Computed values

With optPBE-vdW, we obtain for the α-TeVO4 (001) surface (P21/c) (12.1 Å film) a calculated VBM–CBM gap of 0.39 eV.

With HSE06, we obtain for hexagonal Ca5Pb3 (P63/mcm) a calculated VBM–CBM gap of 0.00 eV.

Calculations on rhombohedral Ag6AsPO6 (R3) with AM05 yield a calculated VBM–CBM gap of 1.36 eV.

Calculations on FeSn (Cmmm) with HSE06 yield a calculated VBM–CBM gap of 0.00 eV. Measurements on FeSn (P6/mmm) find a band gap of 0 eV (metallic, no gap).

With MS1, we obtain for the (110) surface of Ti5Pd (P4/mmm) (8.2 Å film) a calculated VBM–CBM gap of 0.00 eV.

Calculations on the tetragonal Pb3Sn2S3Se2 (110) surface (I4mm) (11.8 Å film) with HSE06 yield a calculated VBM–CBM gap of 1.69 eV.

With LDA, we obtain for the rhombohedral LaNi2Ga (11-20) surface (R-3m) (12.4 Å film) a calculated VBM–CBM gap of 0.00 eV.

With HSE06, we obtain for TlHgInBr5Cl (P1) a calculated VBM–CBM gap of 3.22 eV.

With HISS+SOC, we obtain for monoclinic InGa2P3 (C2) a calculated VBM–CBM gap of 2.51 eV.

With PBEsol+DMFT, we obtain for hexagonal Hf2Fe3Sn (P63/mmc) a calculated VBM–CBM gap of 0.00 eV.

Calculations on Sc10FeRu (P-1) with HSE06 yield a calculated VBM–CBM gap of 0.00 eV.

With HSE06, we obtain for the (110) surface of MnFe2Co (Pmm2) (10.2 Å film) a calculated VBM–CBM gap of 0.00 eV.

Calculations on the (100) surface of Cd3Hg2SeTe4 (Imm2) (4.6 Å film) with vdW-DF3-opt2 yield a calculated VBM–CBM gap of 1.33 eV.

Calculations on orthorhombic Hf4Cu4Ge2Si2Bi3Sb (Fmm2) with HSE06 yield a calculated VBM–CBM gap of 0.00 eV.

With HISS, we obtain for a thin (010)-oriented layer of RbAg2Cl3 (about 8 Å thick (on the ordered crystal's own axes)) a calculated VBM–CBM gap of 4.34 eV.

Calculations on the tetragonal BeHgS2 (110) surface (I-42d) (5.8 Å film) with PBEsol yield a calculated VBM–CBM gap of 2.24 eV.